Si₄CGe₃ (Amm2), uniaxial [010] strain of -0.8%; PET-OMat-S (machine-learned potential); total energy per atom referenced to zero strain 0.605 meV atom⁻¹; uniaxial stress σ (positive in tension) -1.338 GPa
Ga3AlN4 (P3m1), +2% biaxial strain in the (0001) plane; HSE06@PBE; computed band gap 3.4 eV [experimental value: Al0.25Ga0.75N (alloy, amorphous): optical gap 4.1 eV (film, from transmission cutoff near 300 nm, UV-visible transmission)]
AlSc2In2N5 (R3m); PET-OMAD-S+D3(BJ) (machine-learned potential) (remark: without LO-TO splitting); ω_max(Γ) 678 1/cm
MgZnAl₄O₈ (F4̄3m); PBEsol+D3(BJ); computed Eg (direct) 4.213 eV
fcc nickel; LDA; DOS at the Fermi level 1.731 states/eV per atom; average Fermi velocity 2.843 10⁵ m/s; spin polarisation of the electronic states near the Fermi level -80.56 %; maximum spin magnetic moment on a single atom 0.634 μB [experimental value: ordered moment 0.62 μB (for Ni, neutron scattering)]
VWSe4, sheet, +2% biaxial strain in its plane; PBEsol; net magnetic moment μ 0.0 μ_B/atom
WMoN₂ (C2/m), uniaxial [010] strain of +2.4%; PBEsol; maximum distance from W to its first-shell neighbors 2.184 Å; ⟨ε⊥⟩ -0.588 %
rutile germanium(IV) oxide, [100]–[001] shear strain: +6.75%; GW (G0W0 from PBEsol); computed Eg (direct) 3.642 eV [experimental value: unstrained GeO2 (rutile, P42/mnm): band gap 4.68 eV]
BaMgMoWO₈ (I4̄); PET-OMAD-S (machine-learned potential); cell volume per atom 14 Å^3/atom
CsRbGe₂Br₆ (Pm), cell parameters taken from CsRbGe₂I₆; PBEsol; direction-averaged optical dielectric constant 3.104; isotropically averaged refractive index n(λ → ∞) 1.762
Rb₃NiSb₄ (Cmcm); PBE; maximum spin magnetic moment on a single atom 0.000 μB
TaNbC₂ (P6̄), cell parameters taken from TaNbN₂; LDA; density of states within about 0.4 eV of the Fermi energy 0.569 states/eV per atom